DFT results

Q: What does DFT-HSE06 give for a free-standing 2D crystal of Sn<sub>3</sub>S<sub>2</sub>Se<sub>4</sub>?
A: The calculated energy band gap is 1.57 eV.

Q: What does DFT-PBEsol give for Cu<sub>5</sub>NiSn<sub>2</sub> [Amm2, No. 38] (under 5 GPa)?
A: The D(E<sub>F</sub>) is 0.375 states/eV per atom.

Task: estimate the WC result for TiSi2O6 [C2] (-3% biaxial strain in the (001) plane) (remark: doubtful).
Answer: conduction-band effective mass 6.75 m₀

Q: What does DFT-r2SCAN give for Ba<sub>2</sub>ZrSnO<sub>6</sub> [Fm-3m, No. 225] (shear strain of +3.6% between the [001] and [110] directions) (remark: without LO-TO splitting)?
A: The highest phonon wavenumber at q = 0 (without LO–TO splitting) is 776 cm⁻¹.

Q: What does DFT-PBE give for TmCo2C (thulium cobalt carbide) [P6_222] (remark: 4f levels left out)?
A: The calculated E<sub>CBM</sub> − E<sub>VBM</sub> over the mesh k-points only (may exceed the true E<sub>g</sub>, taken as 0 if below 0.1 eV) is 0.00 eV.

Q: What does PET-OMat-S (machine-learned potential) give for TiNbAl<sub>6</sub> [Cmmm, No. 65] (ε = -1.5% along [100], all other strain components zero)?
A: The softest optical mode frequency at q = 0 (negative if unstable) is 151.2 cm⁻¹.

Task: estimate the r²SCAN+D3(BJ) result for InAlO<sub>2</sub> [R-3m, No. 166].
Answer: density of states N(E) averaged over approximately E<sub>F</sub> ± 0.2 eV 0.099 states/eV per atom

Task: estimate the DFT-PBEsol result for KGaSe<sub>2</sub> [I-42d, No. 122].
Answer: formation energy per atom -0.90 eV/atom

Task: estimate the MACE-MPA-0 (machine-learned potential) result for Ca<sub>2</sub>ScNbO<sub>6</sub> [Pmm2, No. 25].
Answer: softest optical mode frequency at q = 0 (negative if unstable) 57.25 cm⁻¹

Task: estimate the DFT-PBEsol result for Fe2CoCu [P4/mmm].
Answer: total magnetic moment per atom 1.65 μB/atom

Task: estimate the DFT-PBEsol result for Li<sub>3</sub>Al<sub>2</sub>Bi<sub>2</sub> [C2/m, No. 12].
Answer: mass density 5.146 g/cm³, mean distance to the closest neighbouring atom 2.808 Å, lattice constant a 16.50 Å, b 4.521 Å, c lattice constant 4.377 Å and β (conventional cell) 103.2 degrees

Q: What does GFN1-xTB (tight binding) give for PtNi<sub>3</sub>Si<sub>4</sub> [Pm, No. 6] (remark: doubtful: it relaxed to a cell whose proportions differ from the given one's by over 8%)?
A: The atomic volume is 14.5 Å³/atom.

Task: estimate the PBE0@PBE result for Li8HfO6 [R-3] (at 9 GPa).
Answer: calculated energy band gap 8.23 eV

Q: What does DFT-PBEsol give for NaAlSi [P4/nmm, No. 129]?
A: The atomic volume is 20.5 Å³/atom.
Experiment gives it a volume of 21.03 Å³/atom (diffraction).

Q: What does DFT-r2SCAN give for GeC3O8 [C2] (+2% uniaxial strain along [100])?
A: The calculated energy band gap is 5.02 eV.

Q: What does DFT-PBEsol give for Mg<sub>4</sub>SnGeSi<sub>2</sub>N<sub>8</sub> [P1, No. 1] (ε = +2% along [001], all other strain components zero)?
A: The conduction-band effective mass is 0.28 m₀.

Q: What does MEAM (force field) give for Ni<sub>3</sub>Al<sub>4</sub> [R-3m, No. 166] (shear strain of +6.75% between the [0001] and [1-100] directions)?
A: The total energy per atom referenced to zero strain is 11.80 meV atom⁻¹ and the shearing stress is 3.912 GPa.

Q: What does PET-OMAD-S (machine-learned potential) give for NiCu<sub>2</sub>Zn [P4/mmm, No. 123] (-3% [001] uniaxial strain)?
A: The atomic volume is 11.3 Å³/atom.
As measured, unstrained NiCu2Zn (P4/mmm) has a volume of 12.01 Å³/atom (diffraction).

Q: What does MACE-MPA-0 (machine-learned potential) give for Pb2HfRuO6 (lead hafnium ruthenium oxide) [Fm-3m]?
A: The speed of sound (longitudinal, polycrystalline) is 5.070 km s⁻¹, the polycrystalline shear wave velocity is 2.547 km s⁻¹ and the Debye temperature from elastic wave velocities is 356.7 K.

Q: What does DFT-PBE give for B2AlSb3 [Imm2] (remark: doubtful: the gap is so narrow that the bands may be inverted)?
A: The conduction-band effective mass is 0.30 m₀.

Q: What does DFT-PBE give for Cs<sub>2</sub>LiAlH<sub>6</sub> [Fm-3m, No. 225]?
A: The orientationally averaged effective hole mass (harmonic average) is 0.784 m₀.

Q: What does PET-OMAD-S (machine-learned potential) give for Hf<sub>3</sub>TiO<sub>8</sub> [Immm, No. 71] (+2.25% biaxial strain in (001), no Poisson relaxation)?
A: The total energy per atom referenced to zero strain is 21.42 meV atom⁻¹ and the mean in-plane normal stress in the tension-positive convention is 12.17 GPa.

Task: estimate the vdW-DF-cx result for SnGeO<sub>4</sub> [Pmn2<sub>1</sub>, No. 31].
Answer: orientationally averaged effective hole mass (harmonic average) 1.995 m₀

Task: estimate the DFT-r2SCAN result for lonsdaleite germanium (+3.6% equibiaxial strain in (10-10)).
Answer: softest optical mode frequency at q = 0 (negative if unstable) 62.29 cm⁻¹

Task: estimate the SevenNet-0 (machine-learned potential) result for Ba3Ga3Si2VO14 [P321].
Answer: bulk modulus K 93 GPa

Task: estimate the mBJ result for α-manganese(II) sulfate (in the ferromagnetic phase).
Answer: maximum spin magnetic moment on a single atom 4.637 Bohr magnetons
When MnSO4 (Cmcm) is measured, the ordered moment is 4.8 μB (for Mn, 4.2 K, neutron powder diffraction).

Task: estimate the DFT-r2SCAN result for SnGeS<sub>2</sub> [Cmc2<sub>1</sub>, No. 36].
Answer: conduction-band effective mass 0.28 m₀

Q: What does PBE+D3(BJ) give for MgSn<sub>2</sub>ZnO<sub>4</sub> [P4/nmm, No. 129] (under 4 GPa)?
A: The lattice constant a is 3.830 Å, the c lattice constant is 14.76 Å, the mass density is 6.001 g/cm³, the mean distance to the closest neighbouring atom is 2.055 Å, the shortest center-to-vertex distance in the O coordination polyhedron is 1.985 Å and the distance from oxygen to the furthest atom in its first coordination sphere is 2.236 Å.

Task: estimate the GW (G₀W₀@PBE) result for HZO (HfZrO<sub>4</sub>) [Cmmm, No. 65].
Answer: calculated smallest direct gap 5.140 eV

Q: What does DFT-PBEsol give for GeHf<sub>2</sub>O<sub>6</sub> [C222, No. 21]?
A: The distance from oxygen to the furthest atom in its first coordination sphere is 1.931 Å.

Task: estimate the DFT-PBEsol result for InGaZnO4 [R3m] (+1.2% biaxial strain in the (0001) plane) (remark: without LO-TO splitting).
Answer: highest phonon wavenumber at q = 0 (without LO–TO splitting) 624 cm⁻¹

Q: What does DFT-PBE give for Sr<sub>7</sub>CaTi<sub>8</sub>O<sub>24</sub> [Pm-3m, No. 221] (remark: doubtful)?
A: The orientationally averaged effective hole mass (harmonic average) is 1.160 m₀.